Computed values

Compound  Space group  Case  Theory  Remark  Highest phonon wavenumber at q = 0 (without LO–TO splitting) [1/cm]  experiment
VRu3  Pm-3m, no. 221  -  PET-OMat-S (machine-learned potential)  without LO-TO splitting  177  -
KScSeTe  R3m, no. 160  -  PET-MAD-S 1.6 (machine-learned potential)  without LO-TO splitting  271  -
Tl2HCl  P4/mmm, no. 123  -  r2SCAN meta-GGA  without LO-TO splitting  122  -
CCl3F3Pb  C2/m, no. 12  -  PET-MAD-S 1.6+D3(BJ) (machine-learned potential)  without LO-TO splitting  1210  -
K4CuCl5  R3m  -  MACE-MPA-0 (machine-learned potential)  without LO-TO splitting  247  -
Ge3Si3N8  R3  -  PET-OMat-S (machine-learned potential)  without LO-TO splitting  880  -
In4BSb2As3  R3m, no. 160  -  PET-OMAD-S (machine-learned potential)  without LO-TO splitting  537  -
Li4UO5  I4/m, no. 87  (001) plane strained biaxially by +0.75%  r2SCAN meta-GGA  without LO-TO splitting  712  -
Ru2PtAl4  R-3m, no. 166  -  MACE-MPA-0 (machine-learned potential)  without LO-TO splitting  342  -
FeCu3Ni3  R3m  -  PET-OMat-S (machine-learned potential)  without LO-TO splitting  285  -
Mg4HgSe5  R-3m, no. 166  -  DFT (PBEsol)  without LO-TO splitting  318  -
Sr2Se3  P-1, no. 2  -  DFT (PBEsol)  without LO-TO splitting  167  -
TaO2  I41/a, no. 88  [110]–[001] shear strain: +3%  r2SCAN meta-GGA  without LO-TO splitting  793  -
Rh4Zn3Sb  I4/mmm, no. 139  -  DFT (PBEsol)  without LO-TO splitting  230  -
LiAlS2  I-42d, no. 122  -  DFT (PBEsol)  without LO-TO splitting  437  -
Ag2AsOF5  Imm2  -  SevenNet-l3i5 (machine-learned potential)  without LO-TO splitting  755  -
Mn2SbBi  R-3m  -  DFT (PBEsol)  without LO-TO splitting  190  -
Fe5CoPt6  Immm  -  EAM (force field)  without LO-TO splitting  235  -
PbHg2SSe2  Cmc21  -  r2SCAN meta-GGA  without LO-TO splitting  251  -
Sc4PtAg3  P4/mmm, no. 123  -  HSE06 hybrid DFT  without LO-TO splitting  257  -
Cu2AuSn  P4/mmm  -  DFT (PBEsol)  without LO-TO splitting  193  -
RbMg4Sb3  P4/mmm, no. 123  -  DFT (PBEsol)  without LO-TO splitting  273  -
FeAu5Ag2  I4/mmm, no. 139  -  r2SCAN+rVV10  without LO-TO splitting  169  -
SrCaO4  C2  -  AM05  without LO-TO splitting  871  -
BaMg2GaO4F  I4/mcm, no. 140  -  SevenNet-l3i5+D3(BJ) (machine-learned potential)  without LO-TO splitting  669  -
AuBiS2  R-3m, no. 166  -  PET-OMat-S (machine-learned potential)  without LO-TO splitting  230  -
Nb2MoGe2  P4/mbm  -  HSE06 hybrid DFT  without LO-TO splitting  306  -
IrPt8  I4/mmm, no. 139  -  DFT (PBEsol)  without LO-TO splitting  173  -
Ga6NAs5  P3m1, no. 156  -  PET-OMat-S (machine-learned potential)  without LO-TO splitting  550  -
In2GaPAs2  Imm2, no. 44  -  DFT (PBEsol)  without LO-TO splitting  319  -
ScNb4  C2/m  -  DFT (PBEsol)  without LO-TO splitting  208  -
layered LiCrO2  R-3m, no. 166  uniaxially strained by -1.6% along [0001]  MACE-MPA-0 (machine-learned potential)  not the ground state; without LO-TO splitting  517  unstrained LiCrO2 (R-3m): highest zone-centre phonon = 589 cm⁻¹ (powder, Raman scattering at ambient conditions)